{"compound": "TaWMoP3", "space_group": "Cm", "method": "PBE", "lattice constant a [Å]": 8.621, "lattice constant b [Å]": 3.267, "lattice constant c [Å]": 6.533, "density [g/cm³]": 10.19, "mean distance to the nearest neighbour [Å]": 2.469, "β of the conventional cell [°]": 101.4}
{"compound": "WCrO6", "space_group": "P4/mmm", "system": "under biaxial strain of -2% in the (001) plane", "method": "r2SCAN", "lattice constant a [Å]": 5.126, "lattice constant c [Å]": 3.759, "density [g/cm³]": 5.579, "mean distance to the nearest neighbour [Å]": 1.803, "shortest distance from W to its first shell of neighbours [Å]": 1.865, "longest distance from W to its first shell of neighbours [Å]": 1.880}
{"compound": "Th2N2BrCl", "space_group": "P21/m", "method": "r2SCAN", "lattice constant a [Å]": 7.362, "lattice constant b [Å]": 4.093, "lattice constant c [Å]": 8.193, "density [g/cm³]": 8.172, "mean distance to the nearest neighbour [Å]": 2.643, "β of the conventional cell [°]": 90.29}
{"compound": "AlBN2", "space_group": "P-6m2", "system": "at 4 GPa", "method": "PBE+D3(BJ)", "lattice constant a [Å]": 2.854, "lattice constant c [Å]": 6.197, "density [g/cm³]": 2.500, "mean distance to the nearest neighbour [Å]": 1.648, "shortest distance from N to its first shell of neighbours [Å]": 1.648, "longest distance from N to its first shell of neighbours [Å]": 1.648}
{"compound": "4H-Ag", "space_group": "P63/mmc", "method": "PBE", "lattice constant a [Å]": 2.919, "lattice constant c [Å]": 9.669, "density [g/cm³]": 10.04, "mean distance to the nearest neighbour [Å]": 2.919, "shortest distance from Ag to its first shell of neighbours [Å]": 2.919, "longest distance from Ag to its first shell of neighbours [Å]": 2.947, "experiment": "a = 2.886, c = 10 Å (diffraction); Ag (Fm-3m): density = 10.5 g/cm³ (pure)"}
{"compound": "RbPb2I5", "space_group": "I4/mcm", "method": "PBEsol", "lattice constant a [Å]": 8.864, "lattice constant c [Å]": 15.47, "density [g/cm³]": 6.200, "mean distance to the nearest neighbour [Å]": 3.247, "shortest distance from I to its first shell of neighbours [Å]": 3.143, "longest distance from I to its first shell of neighbours [Å]": 3.328}
{"compound": "K5AgTe3", "space_group": "P-62m", "system": "at 0.5 GPa", "method": "PBEsol", "lattice constant a [Å]": 9.254, "lattice constant c [Å]": 4.869, "density [g/cm³]": 3.155, "mean distance to the nearest neighbour [Å]": 3.093, "shortest distance from K to its first shell of neighbours [Å]": 3.278, "longest distance from K to its first shell of neighbours [Å]": 3.563}
{"compound": "HfZr3O8", "space_group": "P-4m2", "method": "PBE", "lattice constant a [Å]": 3.614, "lattice constant c [Å]": 10.54, "density [g/cm³]": 7.001, "mean distance to the nearest neighbour [Å]": 2.076, "shortest distance from Hf to its first shell of neighbours [Å]": 2.068, "longest distance from Hf to its first shell of neighbours [Å]": 2.068}
{"compound": "Cd2AsI", "system": "sheet", "method": "PBE", "lattice constant a [Å]": 4.555, "mean distance to the nearest neighbour [Å]": 2.713, "height between the outermost atoms [Å]": 4.184}
{"compound": "TiNiGe2Si2", "space_group": "C2", "system": "at 20 GPa", "method": "PBEsol", "lattice constant a [Å]": 4.589, "lattice constant b [Å]": 7.700, "lattice constant c [Å]": 4.805, "density [g/cm³]": 6.822, "mean distance to the nearest neighbour [Å]": 2.484, "shortest distance from Ti to its first shell of neighbours [Å]": 2.474}
{"compound": "Cs4InNbBr12", "space_group": "R-3m", "method": "PBE", "lattice constant a [Å]": 7.997, "lattice constant c [Å]": 39.26, "density [g/cm³]": 3.890, "mean distance to the nearest neighbour [Å]": 2.865, "shortest distance from Br to its first shell of neighbours [Å]": 2.547, "longest distance from Br to its first shell of neighbours [Å]": 2.733}
{"compound": "NaLuMn6O8", "space_group": "R3", "method": "PBE+U", "lattice constant a [Å]": 7.313, "lattice constant c [Å]": 12.62}